When tetragonal La4PSe3 (I4/mmm) (ε_biax = +1.5% in the (001) plane) is calculated with DFT (PBEsol), the DOS within ~0.2 eV of EF is 0.515 states/eV per atom, the ΔE vs. the undeformed cell is 7.642 meV per atom and the average in-plane normal stress (+ tensile, − compressive) is 2.858 GPa.
When C14H12O8S4 (P-1) is calculated with r2SCAN+D3(BJ) (remark: doubtful), the me* is 3.22 m_e.
We ran HSE06 hybrid DFT on Sr2CaSe3 (Cmcm) and found that its cell volume per atom is 29.5 Å^3/atom.
When VRuCoIn (P4mm) is calculated with PET-OMat-S (machine-learned potential), the bulk modulus K is 167 GPa.
When tetragonal SbOCl (P4/nmm) (cell parameters taken from SbOBr) is calculated with mTASK, the optical transition energy (median) is 7.057 eV.
We ran PET-OMAD-S (machine-learned potential) on PdAuIn (I4mm) (-1.5% uniaxial strain along [001]) and found that its cell volume per atom is 17.2 Å^3/atom.
We ran revPBE0 on Mg2Mn2S3Se (C2/m) and found that its net spin moment is 0.00 μ_B/atom.
We ran WC on HfPdNiGa (F-43m) (on the lattice of TiPdNiGa) and found that its DOS within ~0.2 eV of EF is 0.610 states/eV per atom, its average vF is 3.951 10⁵ m/s and its largest local magnetic moment (spin contribution) is 0.000 Bohr magnetons.
When orthorhombic Ca2TaO3 (Immm) (4 GPa) is calculated with DFT (PBEsol), the cell volume per atom is 11.7 Å^3/atom.
We ran r2SCAN meta-GGA on tetragonal BaLuCuCoO5 (P4mm) and found that its refractive index at a wavelength of 589 nm is 1.975, its refractive index at a wavelength of 193 nm is 2.145 and its extinction coefficient at 193 nm is 0.631.
We ran HSE06 hybrid DFT on tetragonal LiSr2AuO4 (P4/mmm) (ε_biax = +2% in the (001) plane) and found that its cell volume per atom is 14.4 Å^3/atom.
We ran GAM on SrV10O15 (Cmce) (remark: doubtful: the cell isn't fully relaxed) and found that its largest local magnetic moment (spin contribution) is 2.165 Bohr magnetons.
When orthorhombic InAlAsSb (Pmc21) (cell parameters taken from InAlPSb) is calculated with HSE06 hybrid DFT, the computed energy gap is 1.09 eV.
We ran AM05 on trigonal CsCdInCl6 (P312) (remark: doubtful) and found that its hole eff. mass (directional harmonic avg.) is 7.499 m_e.
When Sc2InTe (R3m) is calculated with DFT (PBEsol), the cell volume per atom is 24.5 Å^3/atom.
When Pt4NiCuGa2 (P4/mmm) is calculated with DFT (PBEsol), the cell volume per atom is 13.7 Å^3/atom.
When orthorhombic BiNbO4 (Cmc21) (-1% [100] uniaxial strain) is calculated with DFT-LDA, the computed energy gap is 2.33 eV. When unstrained BiNbO4 (phase not stated) is measured, the band gap is 3.5 eV.
When Nb7W (I4/mmm) is calculated with HSE06 hybrid DFT, the computed energy gap is 0.00 eV.
We ran DFT-LDA on tetragonal Mn2CoGe (P4/mmm) (ε_biax = +1.5% in the (001) plane) and found that its DOS within ~0.2 eV of EF is 0.900 states/eV per atom, its average vF is 2.044 10⁵ m/s, its degree of spin polarisation around EF is -11.93 % and its largest local magnetic moment (spin contribution) is 2.552 Bohr magnetons.
When trigonal Sr5PbSe6 (P-31m) is calculated with HSE06 hybrid DFT, the me* is 1.18 m_e.
When monoclinic Rb2KNaCu2P2 (Pm) is calculated with PBEsol0, the computed smallest direct gap is 2.461 eV.
When monoclinic MnRh2SO8 (P2/m) is calculated with MACE-MPA-0 (machine-learned potential), the frequency of the lowest Γ-point optical mode (negative values denote imaginary frequencies) is 65.54 cm-1.
When α′-Ag3In (Pm-3m) is calculated with vdW-DF3-opt2, the cell volume per atom is 18.3 Å^3/atom. Experiment gives it a volume of 17.79 Å³/atom (diffraction).
We ran rVV10 on trigonal Hf2Mo3N4 (P-3m1) and found that its DOS within ~0.2 eV of EF is 0.446 states/eV per atom.